First-principles data

With r2SCAN+DMFT at 600 K with no U on the anions, paramagnetic, from the conductivity under 0.5 eV, we obtain for the titanium ruthenium oxide TiRuO₄ (Cmmm) a plasma energy of the conductivity under 0.5 eV by DMFT of 2.75 eV.
Calculations on NaSbO2 (C2/c) with r2SCAN yield a formation energy of -1.62 eV per atom.
With PBEsol, we obtain for the Y-Cu-Zn compound YCuZn₄ (P-6m2) a net magnetic moment of 0.00 μB per atom.
Calculations on CuCdAuSiTe₄ (I-4) (temperature: 300) with r2SCAN+rVV10 yield a lattice thermal conductivity along c at 300 K by the Boltzmann equation in r2SCAN of 0.36 W/(m K).
With r2SCAN, quasi-harmonic to first order, we obtain for ordered Sr₀.₅Ca₁.₅Al₃O₆ (R3m) a mean linear thermal expansion at 300 K by r2SCAN of 4.2 10⁻⁶/K, a mean linear thermal expansion from 300 to 1000 K by r2SCAN of 5.8 10⁻⁶/K, a mean Grüneisen parameter at 300 K by r2SCAN of 0.36 and a thermal pressure coefficient at 300 K by r2SCAN of 0.62 MPa/K.
Calculations on the copper mercury aluminum selenide CuHg₂AlSe₄ (I-42m) (temperature: 300) with r2SCAN yield a lattice thermal conductivity along c at 300 K by the Boltzmann equation in r2SCAN of 0.62 W/(m K).
Calculations on Ba₆Sn₂NBr (I4/m) with r2SCAN yield a net magnetic moment of 0.00 μB per atom.
With r2SCAN+rVV10, we obtain for W5Mo (Cmmm) a volume of 15.8 Å³ per atom.
With strained cells' levels (r2SCAN, without spin-orbit coupling), we obtain for In₄Te₂S (Pnnm) (temperature: 600, bands: hse06, carriers: holes, doping: 19) a holes' deformation potential of 2.5 eV.
With strained cells' stresses (r2SCAN), we obtain for full-Heusler Fe₂TiSi (temperature: 900, bands: hse06, carriers: holes, doping: 19) a longitudinal modulus, as AMSET was given it of 480 GPa.
Calculations on Ti3Ni20P6 (R3m) with r2SCAN yield a density of 7.72 g/cm³, an energy above competing phases of 120 meV/atom, a cohesive energy of 4.82 eV/atom and a states at Fermi level of 0.66 per eV per atom.
With r2SCAN, we obtain for the Y-Cd-Bi compound Y₅Cd₂Bi (I4/mcm) a bulk modulus of 56 GPa.
Calculations on the (0001) surface of W2Si3As3S4 (P-6) with r2SCAN+D4 yield a surface energy of 0.12 J/m².
Calculations on the tantalum vanadium iridium germanide Ta₂VIr₃Ge₃ (Imm2) with r2SCAN yield a bulk modulus of 210 GPa.
Calculations on YSc₂ON₂ (P3m1) with r2SCAN yield a theoretical band gap of 0.00 eV.
Calculations on Ba4SrSn5O15 (P4/mmm) with HSE06 yield a theoretical band gap of 2.69 eV.
Calculations on Rb3K3BaPb8O12 (R3) (temperature: 300) with Boltzmann equation in PET-MAD, on a structure that the potential relaxed and DFT didn't yield a mean lattice thermal conductivity at 300 K by the Boltzmann equation in a learned potential of 0.66 W/(m K), a lattice thermal conductivity in its best direction at 300 K by the Boltzmann equation in a learned potential of 0.67 W/(m K), a lattice thermal conductivity in its worst direction at 300 K by the Boltzmann equation in a learned potential of 0.64 W/(m K), a ratio of the best direction's lattice thermal conductivity to the worst's at 300 K by the Boltzmann equation in a learned potential of 1.04, a mean lattice thermal conductivity with one isotope of each element at 300 K by the Boltzmann equation in a learned potential of 0.66 W/(m K) and a mean width of the phonons, as a share of their frequency, at 300 K by the Boltzmann equation in a learned potential of 6.75 %.
Calculations on CaLaSiI₃ (P-3m1) with r2SCAN yield a shear modulus of 7 GPa and a Young's modulus of 17 GPa.
With HSE06+D3, we obtain for Mg₃W₃Si₄O₁₀S₆F₂ (Cm) (temperature: 300) a mean lattice thermal conductivity with one isotope of each element at 300 K by the Boltzmann equation in HSE06 of 45.26 W/(m K), a share of the heat-carrying phonons' scattering that is by four-phonon collisions at 300 K by the Boltzmann equation in HSE06 of 10.1 % and a free path beyond which half of the heat is carried at 300 K by the Boltzmann equation in HSE06 of 191.3 nm.
Calculations on the (110) surface of InGa4S5 (Pnnm) with r2SCAN+rVV10 yield a work function of 4.52 eV.
With r2SCAN+U, we obtain for the thallium cobalt manganese oxide Tl₂CoMnO₆ (P2₁/c) a volume of 11.2 Å³ per atom.
With HSE06, we obtain for Cu₆Cd₃Sb₄S₁₂ (R3) a net magnetic moment of 0.00 μB per atom.
Calculations on zinc-blende BeSe (F-43m) with an optimally tuned hybrid with spin-orbit coupling yield a theoretical band gap of 4.00 eV. In the lab, BeSe (F-43m) shows a band gap of 4.0 eV.
Calculations on the cobalt iridium antimonide CoIrSb₆ (Pccm) with r2SCAN yield a volume of 24.3 Å³ per atom.
With r2SCAN, for the best-conducting or the mean polarisation, we obtain for the Ba-Pd compound BaPd (Cmcm) (remark: above a zero of ε1 at 0.29 eV that is too damped to count) an energy of the lowest plasmon for the best-conducting or the mean polarisation of 5.86 eV.
Calculations on the bismuth aluminum telluride Bi₂AlTe₃ (P-3m1) with r2SCAN+D4 yield a density of 6.52 g/cm³ and an energy above competing phases of 81 meV/atom.
Calculations on YCI (P2₁/c) with r2SCAN+D4 yield a theoretical band gap of 0.00 eV. As measured, YCI (C2/m) has a band gap of 0 eV (a metal, no gap).
With r2SCAN, we obtain for ordered AgAuGa₀.₄Al₆.₆N₇ (P3m1) (wavelength: 555, thickness: 200) a least plasma energy over polarisations of 0.00 eV, a ratio of the second-greatest to the greatest of the three principal plasma energies of 1, a reflectance at 555 nm of 4 %, a plasmonic quality −ε1/ε2 at 555 nm of 0.00, a lightness L* of 30 and a redness a* of 26.
With r2SCAN+U, we obtain for GeV₂O₆ (C2/m) a density of 4.93 g/cm³ and an energy above competing phases of 41 meV/atom.
With r2SCAN, we obtain for SnMoO4 (P213) a formation energy of -1.89 eV per atom.
With r2SCAN, we obtain for Sn3Sb2Te2 (R-3m) a volume of 30.4 Å³ per atom.
Calculations on tungsten sulfoselenide (Pnnm) with r2SCAN+D4 yield a volume of 19.6 Å³ per atom.